Computed values

At the PBE+D3(BJ) level, ordered In<sub>0.5</sub>Ga<sub>0.5</sub>Se [No. 160] shows an a-axis length of 3.893 Å and a c-axis lattice parameter of 24.37 Å.
At the PBE+D3(BJ) level, α-mercury(II) sulfide shows an a-axis length of 4.167 Å and a c-axis lattice parameter of 9.518 Å. When it is measured, a = 4.149, c = 9.495 Å (α, cinnabar).
According to PBE, C incorporated on the N sublattice (next to 6 In) in ScInYN<sub>3</sub> [No. 164] (16.7% C) has an a-axis length of 3.346 Å, a c-axis lattice parameter of 16.45 Å, an avg. dopant–NN distance (6 neighbors) of 2.426 Å and a relative change in volume per atom of 1.613 %.
According to PBE, N incorporated on the O sublattice (next to 3 Na and 1 Te) in Na<sub>2</sub>TeO [No. 157] (11.1% N) has an a-axis length of 8.056 Å, a c-axis lattice parameter of 5.201 Å, an avg. dopant–NN distance (4 neighbors) of 2.215 Å and a relative change in volume per atom of 1.040 %.
According to PBEsol, Hg incorporated on the Al sublattice (next to 8 Al, 3 Nb and 1 Ta) in ordered Ta<sub>0.5</sub>Nb<sub>0.5</sub>Al<sub>3</sub> [No. 12] (1 in 18) has an a-axis length of 9.439 Å, a length of lattice vector b of 3.835 Å, a c-axis lattice parameter of 7.661 Å, an avg. dopant–NN distance (12 neighbors) of 2.853 Å and a relative change in volume per atom of 1.409 %.
According to r²SCAN, C incorporated on the N sublattice (site 3 of 4) in alpha-trigermanium tetranitride (1 in 16) has an a-axis length of 8.222 Å, a c-axis lattice parameter of 5.968 Å, an avg. dopant–NN distance (3 neighbors) of 1.895 Å and a relative change in volume per atom of 1.109 %.
At the PBEsol level, Zr<sub>2</sub>CN [No. 47] (under +3% of biaxial strain in the (100) plane ({110} on the underlying cubic axes)) shows an a-axis length of 3.212 Å, a length of lattice vector b of 3.358 Å and a c-axis lattice parameter of 4.751 Å.
At the PBEsol level, Cu2O [Pn-3m] shows an a-axis length of 4.222 Å. In the lab, it shows a = 4.267 Å (cuprite).
According to PBE, SrAg<sub>4</sub>PbO<sub>4</sub> [No. 5] has an a-axis length of 8.927 Å, a length of lattice vector b of 8.990 Å and a c-axis lattice parameter of 6.412 Å.
According to PBE, Sc<sub>2</sub>TiSiO<sub>7</sub> [No. 8] has an a-axis length of 6.465 Å, a length of lattice vector b of 8.772 Å, a c-axis lattice parameter of 5.002 Å, a calculated density of 3.326 g/cm³, an average nearest-neighbor distance of 1.790 Å and an angle β between the conventional lattice vectors a and c of 102.1 deg.
At the PBE level, Fe<sub>2</sub>CoPd [No. 123] shows an a-axis length of 2.747 Å, a c-axis lattice parameter of 6.745 Å, a calculated density of 9.038 g/cm³, an average nearest-neighbor distance of 2.518 Å and a shortest interatomic distance of 2.460 Å.
According to rev-vdW-DF2, WMoSTe<sub>3</sub> [No. 156] has an a-axis length of 3.436 Å and a c-axis lattice parameter of 13.66 Å.
At the PBE+D3(BJ) level, In substituting for Mg in MgAl2S2Se2 [R-3m] (under -2.4% of biaxial strain in the (0001) plane (on the ordered crystal's own axes), 1 in 4) shows an a-axis length of 3.694 Å, a c-axis lattice parameter of 38.09 Å, an avg. dopant–NN distance (6 neighbors) of 2.635 Å and a relative change in volume per atom of 0.756 %.
At the PBE+D3(BJ) level, Sb substituting for Se (site 1 of 2) in Al2Se2ClBr [Pmm2] (under -1.2% of biaxial strain in the (001) plane (on the ordered crystal's own axes), 12.5% Sb) shows an a-axis length of 3.487 Å, a length of lattice vector b of 5.110 Å, a c-axis lattice parameter of 7.635 Å, an avg. dopant–NN distance (4 neighbors) of 2.680 Å and a relative change in volume per atom of 1.990 %.
At the PBEsol level, MnP-type platinum monogermanide shows an a-axis length of 5.740 Å, a length of lattice vector b of 3.710 Å, a c-axis lattice parameter of 6.073 Å, a calculated density of 13.75 g/cm³, an average nearest-neighbor distance of 2.487 Å and a shortest interatomic distance of 2.487 Å. In the lab, it shows a = 5.732, b = 3.701, c = 6.088 Å (diffraction, on the paper's own axes).
At the r²SCAN level, InAlAsP [P3m1] shows an a-axis length of 4.085 Å and a c-axis lattice parameter of 6.713 Å.
At the r²SCAN level, W substituting for Ta in TaPbSe2 [P-6m2] (25% W) shows an a-axis length of 3.445 Å, a c-axis lattice parameter of 9.438 Å, an avg. dopant–NN distance (6 neighbors) of 2.562 Å and a relative change in volume per atom of -1.123 %.
According to PBE, an ultrathin sheet of zirconium pentatelluride has an a-axis length of 4.047 Å, a length of lattice vector b of 13.86 Å, an average nearest-neighbor distance of 2.907 Å, a thickness d from the bottommost to the topmost atom of 5.349 Å and an avg. distance from Zr to its 8 NNs of 2.988 Å.
At the PBE level, C incorporated on the N sublattice (next to 1 Al and 3 Ga) in GaAl<sub>2</sub>N<sub>3</sub> [No. 186] (16.7% C) shows an a-axis length of 3.153 Å, a c-axis lattice parameter of 15.68 Å, an avg. dopant–NN distance (4 neighbors) of 2.024 Å and a relative change in volume per atom of 1.938 %.
According to PBE, BaCuB<sub>2</sub>O<sub>5</sub> [No. 5] has an a-axis length of 6.494 Å, a length of lattice vector b of 9.254 Å and a c-axis lattice parameter of 4.124 Å. Experiment gives it a = 6.485, b = 9.165, c = 3.971 Å (on the paper's own axes).
According to PBE, V substituting for Ga in GaF3 [R-3c] (1 in 8) has an a-axis length of 5.111 Å, a c-axis lattice parameter of 13.41 Å, an avg. dopant–NN distance (6 neighbors) of 1.959 Å and a relative change in volume per atom of 0.817 %.
At the PBEsol level, La<sub>2</sub>Si<sub>3</sub>N<sub>4</sub>O<sub>3</sub> [No. 113] shows an a-axis length of 7.768 Å, a c-axis lattice parameter of 5.101 Å, a calculated density of 5.030 g/cm³, an average nearest-neighbor distance of 1.818 Å and a shortest interatomic distance of 1.656 Å. Measurements on it find a = 7.89, c = 5.11 Å.
According to PBE, Ge incorporated on the Sb sublattice in zincblende gallium(III) antimonide (1 in 16) has an a-axis length of 6.187 Å, an avg. dopant–NN distance (4 neighbors) of 2.497 Å and a relative change in volume per atom of -1.506 %.
At the PBE+D3(BJ) level, SnSSe [No. 156] shows an a-axis length of 3.748 Å and a c-axis lattice parameter of 11.85 Å.
At the PBE+D3(BJ) level, W<sub>2</sub>Mo<sub>2</sub>S<sub>7</sub>Se [No. 156] shows an a-axis length of 3.166 Å and a c-axis lattice parameter of 24.37 Å.
At the r²SCAN level, CdZn<sub>2</sub>O<sub>3</sub> [No. 8] shows an a-axis length of 12.33 Å, a length of lattice vector b of 3.337 Å, a c-axis lattice parameter of 7.954 Å and an angle β between the conventional lattice vectors a and c of 103.8 deg.
At the r²SCAN level, Cu incorporated on the Zn sublattice in Mg<sub>2</sub>ZnO<sub>3</sub> [No. 164] (1 in 9) shows an a-axis length of 2.991 Å, a c-axis lattice parameter of 7.302 Å, an avg. dopant–NN distance (6 neighbors) of 2.134 Å and a relative change in volume per atom of -0.104 %.
According to PBE, In incorporated on the Zn sublattice in CuZnS<sub>2</sub> [No. 115] (25% In) has an a-axis length of 3.795 Å, a c-axis lattice parameter of 5.484 Å, an avg. dopant–NN distance (4 neighbors) of 2.475 Å and a relative change in volume per atom of 3.754 %.
According to PBE, As incorporated on the Te sublattice (10-fold site) in K<sub>5</sub>Te<sub>3</sub> [No. 2] (1 in 12) has an a-axis length of 6.588 Å, a length of lattice vector b of 10.35 Å, a c-axis lattice parameter of 10.20 Å, an avg. dopant–NN distance (10 neighbors) of 3.794 Å and a relative change in volume per atom of -0.344 %.
At the PBEsol level, Ge incorporated on the Si sublattice in 3R-calcium disilicide [No. 166] (under -1.2% of biaxial strain in the (0001) plane, 1 in 32) shows an a-axis length of 3.764 Å, a c-axis lattice parameter of 15.75 Å, an avg. dopant–NN distance (3 neighbors) of 2.435 Å and a relative change in volume per atom of 0.030 %.
According to PBE, Hf incorporated on the Ta sublattice (site 2 of 2) in Ti<sub>2</sub>NbTa<sub>2</sub>C<sub>5</sub> [No. 160] (25% Hf) has an a-axis length of 3.146 Å, a c-axis lattice parameter of 38.39 Å, an avg. dopant–NN distance (6 neighbors) of 2.279 Å and a relative change in volume per atom of 1.128 %.
According to r²SCAN, Bi incorporated on the Te sublattice in orthorhombic iron ditelluride (1 in 16) has an a-axis length of 5.297 Å, a length of lattice vector b of 6.260 Å, a c-axis lattice parameter of 3.848 Å, an avg. dopant–NN distance (3 neighbors) of 2.637 Å and a relative change in volume per atom of 0.339 %.